compound	symmetry	theory	volume [Å³/atom]	experimental value
lanthanum aluminum iodide (La₂AlI₃)	P-3m1	GGA-PBEsol	36	-
lithium barium aluminum telluride (LiBaAlTe₃)	Cmcm	r²SCAN	32	-
scandium hafnium nitride (ScHfN₂)	I4₁/amd	r²SCAN	11	-
TaHf₂C₂P	P6₃mc	r²SCAN	14	-
vanadium gold nitride (V₂Au₃N)	P-3m1	GGA-PBEsol	14	-
magnesium antimonide (MgSb₂)	Pna2₁	r2SCAN+rVV10	36	-
nickel rhenium oxide (NiReO₄)	P2/c	r²SCAN	10	-
CaFe2O4-type Gd₂BaO₄	-	r²SCAN	16	-
CdGe₇P₂	I-4m2	r2SCANh	23	-
cadmium zinc bromide (Cd₂ZnBr₆)	P-31m	r²SCAN	29	-
hafnium tantalum silicide (HfTaSi)	Fmmm	r²SCAN	17	-
intermetallic In₆Ga	Pbcm	r²SCAN	26	-
rhombohedral arsenic telluride	-	HSE06+D3	28	As2Te3 (C2/m): volume 28.25 Å³/atom (diffraction)
intermetallic SmBi₃	Pm-3m	r2SCAN+rVV10	30	-
Ga₂ZnCo₄Fe₄Ti	I-4m2	r²SCAN	12	-
strontium indium gallium oxide (SrInGaO₄)	Pnma	r²SCAN	12	-
cesium rubidium tin phosphide (CsRb₄SnP₃)	P2₁/c	r2SCAN+rVV10	34	-
magnesium mercury cadmium sulfide (Mg₂HgCdS₄)	I-42m	HSE	24	-
TaTiAuBaO₆	F-43m	HSE	13	-
Zn2Pt3O8	P4332	HSE	12	-
Zn₂Dy₂Ba₃As₂O₅	P4₂/mnm	r2SCAN+rVV10	19	-
magnesium aluminum oxide (Mg₈AlO)	P3m1	r²SCAN	19	-
intermetallic Pd₂Cu₃	I4/mmm	r²SCAN	13	-
HgBr₂ (mercuric bromide)	R-3m	r2SCAN+rVV10	29	HgBr2 (Cmc21): volume 32.73 Å³/atom (diffraction)
intermetallic Ta₂NiAl₃	R-3m	r²SCAN	15	-
Al₂Mo₃O₁₂ (aluminum molybdate)	Ia-3d	r²SCAN	14	-
thallium tin bromide (Tl₂SnBr₆)	Fm-3m	r²SCAN	33	-
Hf₂Ra₂Si₃O₁₂	P2₁3	r²SCAN	15	-
lithium zirconium nitride (LiZr₃N₄)	Pm-3m	r²SCAN	11	-
intermetallic Fe₇GaAl₄	P-3m1	r²SCAN	13	-
Sr₂IrO₄ (distrontium iridium tetroxide)	Pbam	r²SCAN	14	Sr2IrO4 (I41/acd): volume 13.89 Å³/atom (diffraction)
hafnium cobalt copper antimonide (Hf₃Co₂Cu₂Sb₄)	P-4m2	r²SCAN	20	-